Simulation summary

DFT-PBEsol gives a 2D sheet of Mo₃Se₅Te a hole mass (harmonic mean over directions) of 0.685 m_e.
DFT-PBE gives GaCaSiH [No. 156] (at the lattice parameters of CaGaGeH) (remark: doubtful: the gap is so narrow that the bands may be inverted) a hole mass (harmonic mean over directions) of 0.268 m_e.
DFT-PBE gives AlInO₃ [No. 140] (remark: doubtful) a hole mass (harmonic mean over directions) of 2.340 m_e.
PBE+D3(BJ) gives K5AuO2I2 [Pbam] (at 4 GPa) (remark: doubtful: the result may have an error that comes from the set-up or the analysis) a hole mass (harmonic mean over directions) of 3.823 m_e.
DFT-PBEsol gives 4H-GeC [P63mc] (+1% biaxial strain in the (0001) plane) a hole mass (harmonic mean over directions) of 0.399 m_e, an energy relative to the unstrained cell of 3.310 meV/atom and a mean in-plane stress, positive in tension of 4.633 GPa.
DFT-PBE gives SnSi5C6 [C2] (at 10 GPa) a hole mass (harmonic mean over directions) of 0.550 m_e.
WC gives a sheet of CdBiO2Cl a hole mass (harmonic mean over directions) of 3.040 m_e.
DFT-PBEsol predicts that Co₄ScLiSe₈ [No. 216] (remark: doubtful) has a hole mass (harmonic mean over directions) of 1.716 m_e.
DFT-PBE predicts that Zn₅MgO₆ [No. 156] (at the lattice parameters of CdZn₅O₆) has a hole mass (harmonic mean over directions) of 0.544 m_e.
PBE+D4 gives Li2CS3 [C2/m] a hole mass (harmonic mean over directions) of 0.992 m_e.
DFT-PBEsol gives ZnPb₄S₄Se [No. 8] a hole mass (harmonic mean over directions) of 0.509 m_e.
DFT (r2SCAN) predicts that Ca₄GeN₄ [No. 14] (-1.5% (010) biaxial strain) (remark: doubtful) has a hole mass (harmonic mean over directions) of 1.266 m_e.
DFT-PBEsol gives SiO2 [Cc] (+1.2% shear strain between [100] and [010]) (remark: doubtful) a hole mass (harmonic mean over directions) of 2.622 m_e.
DFT (r2SCAN) gives VTaO₅ [No. 62] (-2.4% (001) biaxial strain) (remark: doubtful) a hole mass (harmonic mean over directions) of 1.870 m_e.
DFT (r2SCAN) gives antifluorite Mg2Ge [Fm-3m] a hole mass (harmonic mean over directions) of 0.201 m_e and a melting point of 1457 K. As measured, it has a hole mass of 0.31 m_e (quoted in a review) and a melting point of 1388 K.
DFT-PBE predicts that Zn₆S₅Se [No. 156] (-2% (0001) biaxial strain) has a hole mass (harmonic mean over directions) of 0.417 m_e.
DFT-PBE predicts that ditantalum pentoxide [No. 59] (-0.75% (100) biaxial strain) has a hole mass (harmonic mean over directions) of 2.198 m_e, an energy relative to the unstrained cell of 1.934 meV/atom and a mean in-plane stress, positive in tension of -2.564 GPa.
DFT-PBE predicts that Ba2ZrSnO6 [P4/mmm] (remark: doubtful) has a hole mass (harmonic mean over directions) of 1.157 m_e.
PBE+D3(BJ) gives Al4TeSe2S [P3m1] a hole mass (harmonic mean over directions) of 0.312 m_e.
DFT-PBE gives monoclinic zirconium(IV) oxide (remark: doubtful) a hole mass (harmonic mean over directions) of 2.574 m_e.
DFT-PBEsol predicts that PtSr₄O₆ [No. 167] (uniaxial [11̄00] strain of +2%, laterally clamped) (remark: doubtful) has a hole mass (harmonic mean over directions) of 1.455 m_e.
DFT-PBEsol gives SnSiSe₄ [No. 5] (-3% (010) biaxial strain) a hole mass (harmonic mean over directions) of 0.753 m_e, an energy relative to the unstrained cell of 3.742 meV/atom and a mean in-plane stress, positive in tension of -0.634 GPa.
WC predicts that tetragonal barium dioxide [No. 139] (+2% uniaxial strain parallel to [100]) has a hole mass (harmonic mean over directions) of 2.873 m_e, an energy relative to the unstrained cell of 1.911 meV/atom and a uniaxial stress, positive in tension of 2.014 GPa.
DFT-PBE gives Te₂P₂O₉ [No. 9] (+0.5% uniaxial strain parallel to [100]) a hole mass (harmonic mean over directions) of 2.441 m_e.